DFT results

At the DFT-r2SCAN level, LaYSc2O6 (P4/mmm) shows a reciprocal of the direction-averaged inverse hole effective mass of 0.735 m0. According to B3LYP, CsFeS2 (Immm) has a theoretical min. direct gap of 2.941 eV and a largest atomic spin magnetic moment of 3.440 Bohr magnetons. At the DFT-HSE06 level, stannite Cu2ZnSnSe4 shows a theoretical band gap of 0.60 eV. As measured, Cu2ZnSnSe4 (I-4) has a band gap of 1.0 eV. At the LAK level, La2LuAl3S9 (Cmmm) (pressure: 6 GPa) shows a theoretical min. direct gap of 0.942 eV.